Computed values

At the HISS level, Rb₃NbSe₂Te₂ (No. 42) shows a calculated smallest direct gap of 2.424 eV and a hole mass (harmonic mean over directions) of 0.968 m_e. At the HSE03 level, FeSbO₄ (iron antimonate) (No. 109) (+2.4% biaxial strain in the (001) plane, other dimensions held) shows a calculated smallest direct gap of 2.554 eV and a largest spin moment on one atom of 4.177 μB. According to HSE06, Sn₂SeTe (No. 31) has a calculated smallest direct gap of 1.181 eV. At the rSCAN level, LiCdInSe₃ (No. 8) (+3% biaxial strain in the (010) plane, other dimensions held) shows a calculated smallest direct gap of 1.341 eV. According to HSE06, Sn₃Ge₂SiN₈ (No. 160) (+0.5% uniaxial strain along [1-100]) has a calculated smallest direct gap of 2.008 eV, a hole mass (harmonic mean over directions) of 0.646 m_e, an energy relative to the unstrained cell of 0.308 meV/atom and a uniaxial stress, positive in tension of 1.943 GPa. At the HSE06 level, Sb₄Ta₂O₁₁ (No. 2) shows a calculated smallest direct gap of 3.773 eV. At the HSE06 level, Li₂SnF₆ (lithium hexafluorostannate) (No. 150) (+2% biaxial strain in the (10-10) plane, other dimensions held) shows a calculated smallest direct gap of 7.951 eV, an energy relative to the unstrained cell of 2.028 meV/atom and a mean in-plane stress, positive in tension of 1.186 GPa. According to evGW0@r2SCAN, Rb₂Si₂Se₅ (No. 15) (-3.6% biaxial strain in the (001) plane) has a calculated smallest direct gap of 4.354 eV. At the HSE06 level, Cs4NaLiB2P4 (Cm) shows a calculated smallest direct gap of 2.657 eV and a median energy of the optical transitions of 5.103 eV. At the evGW0@r2SCAN level, GaAlPAs (No. 25) (at 6 GPa) shows a calculated smallest direct gap of 2.123 eV. According to HSE06@PBE, Bi₂Sb₂SeTe₅ (No. 8) has a calculated smallest direct gap of 0.593 eV. At the HSE06+D3(BJ) level, C₁₂H₁₂N₂Te₂ (No. 2) (at 8 GPa) shows a calculated smallest direct gap of 1.738 eV and a hole mass (harmonic mean over directions) of 0.725 m_e. According to HSE06, In₃GaTeS₃ (No. 6) (+0.5% biaxial strain in the (001) plane) has a calculated smallest direct gap of 2.052 eV. At the PBE0@PBE level, WTeO6 (Cmmm) (+0.8% biaxial strain in the (100) plane) shows a calculated smallest direct gap of 3.417 eV. According to sX-LDA, RbHg₂ScTe₄ (No. 23) (+2.25% shear strain between [010] and [100]) has a calculated smallest direct gap of 1.938 eV and a hole mass (harmonic mean over directions) of 1.699 m_e. At the GW (G0W0 from r2SCAN) level, SnSb₂Te₄ (No. 166) (-0.75% uniaxial strain along [1-100]) shows a calculated smallest direct gap of 0.439 eV. At the HSE06 level, metacinnabar (mercury sulfide) shows a calculated smallest direct gap of 0.381 eV. In experiments on HgS (F-43m), the optical gap is 0.54 eV (film, absorption edge from transmission and reflection). According to HSE06+D3(BJ), C₈H₇BrO₂ (No. 2) (+2% biaxial strain in the (001) plane, other dimensions held) has a calculated smallest direct gap of 3.474 eV. According to PBE0@PBE, CsLaSn2O6 (P4/mmm) (-0.5% uniaxial strain along [001]) has a calculated smallest direct gap of 3.694 eV. At the r2SCAN level, YInHf₂O₇ (No. 74) (on the lattice of YInIr2O7) shows a calculated smallest direct gap of 1.996 eV. According to HSE06, Rb₄CdAs₂ (No. 166) has a calculated smallest direct gap of 1.200 eV, a hole mass (harmonic mean over directions) of 2.039 m_e, a shear modulus (Hill average) of 6.53 GPa, a Young's modulus (Hill average) of 16.89 GPa, an elastic constant C11 of 24.06 GPa and an elastic constant C12 of 8.52 GPa. At the BLYP level, Sr₃Mg₂Ag₂Sb₄ (No. 164) shows a calculated smallest direct gap of 0.658 eV. At the rev-vdW-DF2 level, MgSn₅O₆ (No. 99) (-1% biaxial strain in the (001) plane) shows a calculated smallest direct gap of 1.499 eV. At the r2SCAN level, In₂AlBN₄ (No. 6) shows a calculated smallest direct gap of 1.335 eV.